First-principles data

calcite calcium carbonate in R3̄c, rhombohedral, neutral O vacancy, cell size N_atoms = 40 by DFT-PBEsol -> average nearest-neighbor outward relaxation at the defect site -0.285 Å, greatest distance moved by any host atom 0.285 Å
Cu5Zn in P-3m1, (10-10) surface, 4.4 Å film by DFT-PBEsol -> surface energy 1.6 J m-2
tetragonal ordered Sc₀.₅In₀.₅N(110) in P4/mmm, tetragonal, 9.1-Å-thick slab by DFT (LDA) -> conduction band minimum below the vacuum level 4.0 eV
Nb2CN in Imm2 by DFT-PBEsol -> density of electronic states g(E) within roughly 0.2 eV on either side of the Fermi level 0.501 states/eV per atom, average band velocity magnitude at EF 3.485 10⁵ m/s
orthorhombic TiNiSi₂(100) in Pmn2₁, orthorhombic, 5.7-Å-thick slab by DFT-PBE -> density of electronic states g(E) within roughly 0.2 eV on either side of the Fermi level 0.749 states/eV per atom
HfTi₂, slab model of the (100) surface, ~7 Å thick ({111} of the parent cubic lattice) by DFT-PBEsol -> lattice constant a 5.089 Å, b lattice parameter 8.938 Å, average nearest-neighbour interatomic distance 2.782 Å, out-of-plane distance between the outermost atoms 4.881 Å
HfSeTe, I replacing Te in a sheet, 8.33% I-doped by PW91 (remark: doubtful) -> work function φ 4.5 eV
monoclinic ZrSiN₂O in Cc, monoclinic by MACE-MPA-0+D3(BJ) (machine-learned potential) -> cell volume per atom 15 Å³ per atom
rhombohedral TaMo₃ in R3̄m, rhombohedral, neutral Ta vacancy, 32-atom supercell, Ta-rich conditions by SevenNet-l3i5 (machine-learned potential) -> energy of formation 3.1 eV
trigonal AgInI₄ in P3̄m1, trigonal, S replacing I (site 3 of 4), 1 in every 24 substituted by MACE-MPA-0 (machine-learned potential) (remark: doubtful: it includes the strain energy of another functional's geometry) -> substitution energy 0.0 eV
cubic Mo₆AlSi in Pm3̄, cubic by DFT-PBE -> lattice constant a 4.937 Å
sulvanite-type copper tantalum selenide by DFT-r2SCAN -> lattice constant a 5.669 Å [experiment: a = 5.664 Å (powder)]
tetragonal ZnPb in P4/mmm, tetragonal by DFT-PBE (remark: doubtful: the cell and its end members may not have kept one structure) -> enthalpy of mixing ΔH_mix with respect to pure Fm3̄m lead and Fm3̄m zinc 151.0 meV/atom
trigonal Al₃BiAsSb(112̄0) in P3m1, trigonal, 4.3-Å-thick slab by PET-OMat-S (machine-learned potential) -> surface energy 0.4 J m-2
AgCuAs2S2 in Pmn21, (100) surface, 5.8 Å film by DFT-PBE -> average nearest-neighbour interatomic distance 2.265 Å, vertical distance between the film's topmost and bottommost nuclei 4.342 Å, shortest interatomic contact 2.176 Å
trigonal GePbCSn(112̄0) in P3m1, trigonal, 6.1-Å-thick slab by DFT (LDA) -> work function φ 4.3 eV
orthorhombic ordered CoBr₂.₅Cl₀.₅ in Amm2, orthorhombic by rev-vdW-DF2 (remark: doubtful) -> hole eff. mass (directional harmonic avg.) 3.339 m_0
2H-CuAlO2 in P63/mmc, (11-20) surface, 5.8 Å film by rigid-ion Morse (force field) -> surface energy 1.3 J m-2
rhombohedral ordered InSe₀.₅S₀.₅ in R3m, rhombohedral, two-dimensional (2D) nanosheet, layer count 2 by DFT (LDA) (remark: doubtful) -> conduction band minimum below the vacuum level 4.9 eV
LaScIr4 in F-43m, neutral La vacancy, 24-atom cell by DFT-PBEsol -> density of electronic states g(E) within roughly 0.4 eV on either side of the Fermi level 0.805 states/eV per atom
AlB2-type molybdenum diboride by vdW-DF-cx (remark: doubtful: it includes the strain energy of another functional's geometry) -> enthalpy of formation -0.3 eV/atom [experiment: formation enthalpy = -96.2 kJ/mol (hexagonal, 298 K)]
monoclinic zirconium(IV) oxide, neutral Li interstitial, 24-atom supercell, Zr-rich conditions by PET-OMat-S (machine-learned potential) -> energy of formation 0.2 eV
cubic Nb₆BiSb in Pm3̄, cubic by PET-OMat-S (machine-learned potential) -> Voigt–Reuss–Hill shear modulus 43.62 GPa, modulus of elasticity (Hill average) 119.4 GPa, largest normal-mode wavenumber at the simulation cell's Brillouin-zone center 208.2 cm^-1, ΔH_mix relative to Nb₃Sb (Pm3̄n) and Nb₃Bi (Pm3̄n) 2.620 meV/atom, Poisson's ratio (Voigt–Reuss–Hill average) 0.368, vL (polycrystal) 4.667 km s⁻¹
orthorhombic CoPd₂Ni in Pmm2, orthorhombic by EAM (force field) -> cell volume per atom 13 Å³ per atom